DFT results

[PBE0@PBE] α-cristobalite SiO₂: theoretical Eg = 8.09 eV; vs observed: SiO2 (phase not stated): band gap = 9.0 eV (indirect)
[DFT (PBEsol)] ScAlN2 (space group P-3m1), +1.5% biaxial strain in the (0001) plane, other dimensions held: theoretical Eg = 0.23 eV
[DFT (PBE)] TiBaO₃ (space group Amm2, #38), -1.6% biaxial strain parallel to (001): theoretical Eg = 2.13 eV; vs observed: unstrained TiBaO3 (P4mm): band gap = 3.2 eV
[r2SCAN meta-GGA] ordered Cs₀.₅K₀.₅ (space group Pm3̄m, #221), -3% biaxial strain parallel to (001): theoretical Eg = 0.00 eV
[DFT-LDA] PbSi5N8 (space group F-43m): theoretical Eg = 2.26 eV
[HSE06@PBE] SnCa₂O₄ (space group Pbam, #55), ε_[001] = -0.5%, uniaxial: theoretical Eg = 4.32 eV; vs observed: unstrained SnCa2O4 (Pbam): band gap = 5.05 eV
[HSE06@PBE] ordered GeS₀.₂₅Se₀.₇₅ (space group Pm, #6), -1% biaxial strain parallel to (001): theoretical Eg = 1.09 eV; vs observed: GeS0.25Se0.75 (alloy, Pnma): band gap = 1.27 eV (nanostructure, diffuse reflectance)
[HSE06@PBE] GaN (space group P6₃/mmc, #194): theoretical Eg = 2.30 eV; vs observed: GaN (P63mc): band gap = 3.39 eV (bulk)
[HSE06@PBE] Mg2H2O3, sheet: theoretical Eg = 4.23 eV
[DFT-LDA] ordered GeSe₀.₅Te₀.₅ (space group P2₁/m, #11): theoretical Eg = 0.46 eV
[BLYP] MoW₂S₃Se₃, two-dimensional structure: theoretical Eg = 1.60 eV
[GLLB-SC] CdPbGeS₄ (space group I4̄, #82): theoretical Eg = 3.39 eV